DFT results

crystal  space group  system  method  remark  result  experiment
ordered Ag4Al1.5Ga1.5  Pm, no. 6  -  BLYP  -  N(E) within ~0.4 eV of E_F 0.292 states/eV per atom  -
tungsten rhenium sulfide (W2ReS6)  Cm, no. 8  2D form, 1 monolayer  rev-vdW-DF2  -  work function Φ 4.2 eV  -
CsB3H8  Cmcm  -  PBEsol  -  calculated largest spacing between adjacent energy levels near the Fermi level 5.644 eV; calculated E_gap (HOMO-LUMO) 5.644 eV  -
titanium vanadium carbide (TiVC2)  P63/mmc, no. 194  (11-20) surface plane, 4.5 Å thick film  PBEsol  -  work function Φ 4.0 eV  -
Ni-Cu compound NiCu4  I4/m, no. 87  -  r2SCAN+rVV10  -  formation energy per atom 0.0 eV per atom  -
strontium scandium bismuth oxide (Sr2ScBiO6)  P21/c, no. 14  Y_Sr defect, substituted fraction x = 1/8  PBEsol  -  ΔE_sub -1.3 eV  -
thallium tin gallium fluoride (TlSnGaF6)  P3, no. 143  Pb_Sn defect, substituted fraction x = 1/6  HSE06  -  calculated largest spacing between adjacent energy levels near the Fermi level 5.470 eV; calculated E_gap (HOMO-LUMO) 5.470 eV  -
Pd-Cu-In compound PdCu2In  P4/mmm, no. 123  Pt_Cu defect, substituted fraction x = 1/16  PBEsol  -  ΔE_sub -0.7 eV  -
WFePt2  P4/mmm  Mo substituting for W, 1 in 8  PBEsol  -  ΔE_sub -0.2 eV  -
Hf-V-Nb-Co compound Hf5VNb2Co4  I4/mmm, no. 139  -  PBEsol  doubtful: the cell and its end members may not have kept one structure  E_mix (ref. V3NbCo2 and Hf3NbCo2, both P4/mmm) 66.66 meV/atom  -
DyCoGa5  P4/mmm  neutral Ga vacancy (12-fold site), 28-atom cell, from the pure elements  r2SCAN  doubtful: the cells may be in different spin or electronic states, so their differences needn't come from the stated change  E_f 0.1 eV  -
Cu2InGaSe2Te2  C2  (100) surface, 5.9 Å film  PBEsol  -  calculated smallest direct gap 0.839 eV  -
Pd-Ag-Cu-In compound Pd2AgCuIn  R3m, no. 160  -  N12  -  N(E) within ~0.2 eV of E_F 0.444 states/eV per atom  -
magnesium nickel oxide (MgNiO3)  R-3, no. 148  -  PBEsol  -  calculated electronic band gap 1.1 eV  -
lanthanum chromium sulfide (LaCrS3)  Pnma, no. 62  -  HSE06  -  unit cell dimension a 7.850 Å; unit-cell parameter b 3.815 Å; c-axis length 13.17 Å; volumetric mass density 4.836 g/cm3; avg. NN distance r_NN 2.517 Å; shortest interatomic distance d_min 2.380 Å  a = 7.87, b = 3.85, c = 13.34 Å (on the paper's own axes); LaCrS3 (triclinic): density 4.24 g/cm³ (single crystal, X-ray density)
strontium iron ruthenium oxide (SrFeRuO6)  P312, no. 149  -  PBEsol  doubtful  magnetic moment 0.0 μB/atom  -
S5SeSr6(010)  C2/m, no. 12  6.4 Å thick film  HSE06  -  calculated electronic band gap 2.1 eV  -
AuS2Sc4Se  P2/m, no. 10  Se_S^0 defect (site 1 of 2), 32 atoms/cell  HSE06  -  N(E) within ~0.4 eV of E_F 0.444 states/eV per atom  -
scandium ruthenium gallium germanide (Sc3RuGa3Ge2)  P31m, no. 157  Ga_Ge^0 defect, 54 atoms/cell  r2SCAN  -  N(E) within ~0.4 eV of E_F 0.284 states/eV per atom  -
V-W-Cr compound V3W6Cr2  -  slab model of the (110) surface, roughly 8 angstroms thick, using the ordered phase's crystallographic axes  HSE06  -  calculated electronic band gap 0.0 eV  -
magnesium zinc telluride (MgZn2Te3)  I-4m2, no. 119  (100) surface plane, 4.4 Å thick film  PBEsol  -  CBM depth below vacuum 3.2 eV  -
AsMgPSn(010)  Cc, no. 9  8.5 Å thick film  PBEsol  -  CBM depth below vacuum 4.4 eV  -
wurtzite-derived Mg2N3P  -  Sb_Mg defect, substituted fraction x = 1/16  RS-DDH  -  calculated largest spacing between adjacent energy levels near the Fermi level 2.182 eV; calculated E_gap (HOMO-LUMO) 2.182 eV; total spin moment per cell 1 μB; max. atomic spin moment m_s 0.173 μB  undoped Mg2N3P (Cmc21): band gap 5.0 eV (powder, diffuse reflectance)
Ca-Ni-Cu compound CaNi3Cu2  P6/mmm, no. 191  Co_Ni defect, substituted fraction x = 1/18  r2SCAN  -  N(E) within ~0.4 eV of E_F 0.806 states/eV per atom; spin polarisation in the vicinity of the Fermi level -32.90 %; max. atomic spin moment m_s 1.885 μB  -
Ir-Ni compound IrNi2  I4/mmm, no. 139  (001) surface plane, 5.1 Å thick film  HSE12  doubtful  N(E) within ~0.2 eV of E_F 1.082 states/eV per atom  -
pyrite-type GeN2(001)  Pa-3, no. 205  9.4 Å thick film  HISS  -  calculated electronic band gap 2.9 eV  -
copper iron aluminum oxide (Cu2FeAlO4)  P-3m1, no. 164  -  r2SCAN+rVV10  -  max. atomic spin moment m_s 4.003 μB  -
sodium silver chloride (Na4AgCl5)  R-3m, no. 166  (11-20) surface plane, 7.9 Å thick film  HSE06  -  IP 6.4 eV  -
Cr-Rh compound CrRh  Cmmm, no. 65  -  r2SCAN+rVV10  -  N(E) within ~0.2 eV of E_F 0.967 states/eV per atom; average v_F 2.893 10⁵ m/s  -
RbMgSb  P4/nmm  (100) surface, 17.0 Å film  LDA  -  calculated smallest direct gap 0.958 eV  -
tantalum ruthenium oxide (TaRuO4)  I41md, no. 109  (110) surface plane, 4.8 Å thick film  r2SCAN  -  surface energy per unit area 1.6 J/m^2  -
lithium niobate-type GeO3Zn  -  Se_Ge defect, substituted fraction x = 1/8  vdW-DF3-opt1  -  ΔE_sub 4.2 eV  -